First-principles data

At the PBEsol level, CdZn7S6Se2 (P1) shows a calculated widest gap near the Fermi level of 1.551 eV and a calculated gap between filled and empty levels of 1.551 eV.
In experiments on undoped SiO2 (phase not stated), the band gap is 9.0 eV (300 K). According to HSE06, a substitutional palladium impurity at the silicon site in cristobalite silica (P41212) (1 in 8) (remark: doubtful) has a calculated widest gap near the Fermi level of 2.209 eV.
In experiments on CuPS3 (P42/mnm), the band gap is 2.2 eV (298 K, UV-vis diffuse reflectance). At the vdW-DF3-opt1 level, CuPS3 (P42/mnm) shows a calculated widest gap near the Fermi level of 1.209 eV and a calculated gap between filled and empty levels of 1.209 eV.
According to PBEsol, a substitutional cadmium impurity at the thallium site in CsHgTlCl6 (P312) (1 in 6) has a calculated widest gap near the Fermi level of 1.982 eV and a calculated gap between filled and empty levels of 0.000 eV.
In experiments on KCl (Fm-3m), the band gap is 8.5 eV. At the r2SCAN level, rock-salt KCl (Fm-3m) shows a calculated widest gap near the Fermi level of 5.836 eV and a calculated gap between filled and empty levels of 5.836 eV.
According to HSE06, a neutral Cu interstitial in K2CuP (Cmcm) (32-atom cell) has a calculated widest gap near the Fermi level of 1.824 eV and a calculated gap between filled and empty levels of 0.000 eV.
According to HSE06, a substitutional cadmium impurity at the gallium site (site 2 of 5) in Ga5Al2Sb7 (Cm) (1 in 15) has a calculated widest gap near the Fermi level of 0.664 eV and a calculated gap between filled and empty levels of 0.000 eV.
According to GAM, a substitutional iodine impurity at the tellurium site (site 3 of 4) in InGa5Te4S2 (Cm) (25% I) has a calculated widest gap near the Fermi level of 0.666 eV and a calculated gap between filled and empty levels of 0.000 eV.
At the HSE06 level, Cd3Zn4Se7 (R3) shows a calculated widest gap near the Fermi level of 1.886 eV and a calculated gap between filled and empty levels of 1.886 eV.
According to TASK, a substitutional cadmium impurity at the silver site (site 1 of 2) in Ag2TeS3 (Cc) (1 in 12) has a calculated widest gap near the Fermi level of 0.886 eV and a calculated gap between filled and empty levels of 0.000 eV.
According to PBEsol, a sheet of Pt2S3Se has a calculated widest gap near the Fermi level of 1.554 eV and a calculated gap between filled and empty levels of 1.554 eV.
According to HSE06, a neutral oxygen interstitial in GaAl4As3Sb2 (I-4m2) (30-atom cell) has a calculated widest gap near the Fermi level of 1.346 eV and a calculated gap between filled and empty levels of 1.346 eV.
According to HSE12s, a neutral Mg interstitial in Mg3InAlO6 (R3m) (33-atom cell) has a calculated widest gap near the Fermi level of 1.902 eV and a calculated gap between filled and empty levels of 1.075 eV.
In the lab, CdSnP2 (I-42d) shows a band gap of 1.17 eV (chalcopyrite). At the r2SCAN+D3(BJ) level, chalcopyrite cadmium tin phosphide (I-42d) shows a calculated widest gap near the Fermi level of 0.861 eV and a calculated gap between filled and empty levels of 0.861 eV.
According to HSE06, a substitutional oxygen impurity at the nitrogen site (next to 2 In and 4 Sc) in Sc2InGaN4 (Pmmm) (1 in 16) has a calculated widest gap near the Fermi level of 1.157 eV and a calculated gap between filled and empty levels of 0.000 eV.
According to HSE06, a substitutional bromine impurity at the oxygen site (next to 3 Ga) in Ga4TiO8 (P-1) (1 in 16) has a calculated widest gap near the Fermi level of 3.588 eV and a calculated gap between filled and empty levels of 0.000 eV.
At the PBEsol level, a substitutional nitrogen impurity at the oxygen site (next to 6 Ca) in Ca3MgO4 (P4/mmm) (1 in 16) shows a calculated widest gap near the Fermi level of 3.018 eV and a calculated gap between filled and empty levels of 0.000 eV.
According to r2SCAN, a neutral O interstitial in Ga7As5Sb2 (P1) (28-atom cell) has a calculated widest gap near the Fermi level of 0.549 eV and a calculated gap between filled and empty levels of 0.549 eV.
According to HSE06, a substitutional germanium impurity at the silicon site (site 1 of 3) in TiSi6C7 (Imm2) (16.7% Ge) has a calculated widest gap near the Fermi level of 1.844 eV and a calculated gap between filled and empty levels of 1.844 eV.
According to HSE06, a substitutional tin impurity at the chromium site in KCrS2 (potassium chromium disulfide) (R3m) (1 in 7) has a calculated widest gap near the Fermi level of 1.415 eV, a calculated gap between filled and empty levels of 0.937 eV, a net spin moment of the cell of 17 μB and a largest spin moment on one atom of 3.075 μB.
At the HSE06 level, a neutral gold vacancy in Rb4AuICl2 (P2/m) (32-atom cell) shows a calculated widest gap near the Fermi level of 3.035 eV, a calculated gap between filled and empty levels of 0.556 eV, a net spin moment of the cell of 1 μB and a largest spin moment on one atom of 0.009 μB.
In the lab, undoped In2O3 (corundum (α), R-3c) shows an optical gap of 3.7 eV. At the DD-RSH-CAM level, a substitutional copper impurity at the indium site in rhombohedral indium oxide (25% Cu) shows a calculated widest gap near the Fermi level of 4.434 eV, a calculated gap between filled and empty levels of 4.434 eV, a net spin moment of the cell of 2 μB and a largest spin moment on one atom of 1.395 μB.
At the HSE06+D3(BJ) level, a neutral titanium vacancy in TiAl2Cl8 (C2/c) (44-atom cell) (remark: doubtful) shows a calculated widest gap near the Fermi level of 2.001 eV.
In the lab, undoped CuInS2 (chalcopyrite, I-42d) shows a band gap of 1.5 eV (298 K). At the HSE06 level, Br substituting for S in chalcopyrite CuInS2 (I-42d) (1 in 16) shows a calculated widest gap near the Fermi level of 0.964 eV and a calculated gap between filled and empty levels of 0.000 eV.
According to HSE06, a substitutional bismuth impurity at the antimony site (4-fold site) in Ba3Mg2Cu2Sb4 (P-3m1) (1 in 16) has a calculated widest gap near the Fermi level of 0.746 eV and a calculated gap between filled and empty levels of 0.746 eV.
At the LDA level, Bi substituting for Hf in CsRbAg2HfSe4 (P2) (1 in 4) shows a calculated widest gap near the Fermi level of 1.358 eV and a calculated gap between filled and empty levels of 0.048 eV.
At the r2SCAN level, a substitutional antimony impurity at the mercury site (site 1 of 2) in MgHg2Zn2Te5 (R3m) (1 in 8) shows a calculated widest gap near the Fermi level of 0.510 eV and a calculated gap between filled and empty levels of 0.000 eV.
As measured, undoped Ta2O5 (phase not stated) has a band gap of 4.2 eV (300 K). At the EV93 level, a substitutional aluminum impurity at the tantalum site in Ta2O5 (tantalum pentoxide) (Pmmn) (25% Al) shows a calculated widest gap near the Fermi level of 1.742 eV and a calculated gap between filled and empty levels of 0.000 eV.
According to LDA, a free-standing 2D crystal of Hf2TiS2Se4 has a calculated widest gap near the Fermi level of 0.201 eV and a calculated gap between filled and empty levels of 0.201 eV.
At the r2SCAN level, Rb2GeAs2 (Ibam) shows a calculated widest gap near the Fermi level of 1.188 eV and a calculated gap between filled and empty levels of 1.188 eV.
At the MS-PBEl level, a neutral copper vacancy in CuGaSiO4 (I212121) (28-atom cell) shows a calculated widest gap near the Fermi level of 0.888 eV and a calculated gap between filled and empty levels of 0.000 eV.
At the r2SCAN50 level, a neutral Cs vacancy in CsRbHgSn (Amm2) (32-atom cell) (remark: doubtful) shows a calculated widest gap near the Fermi level of 1.846 eV, a calculated gap between filled and empty levels of 1.846 eV and a net spin moment of the cell of 1 μB.